Simulation summary

| Formula | Method | Density of electronic states g(E) within roughly 0.2 eV on either side of the Fermi level [states/eV per atom] | Mean Fermi speed [10⁵ m/s] | Spin polarisation in the vicinity of the Fermi level [%] | Largest on-site spin moment [μ_B] | experiment |
|---|---|---|---|---|---|---|
| L10 iron platinum | optB88-vdW | 0.682 | 4.955 | -44.13 | 2.932 | ordered moment 2.8 μB (for Fe, by neutron diffraction, on a bulk sample) |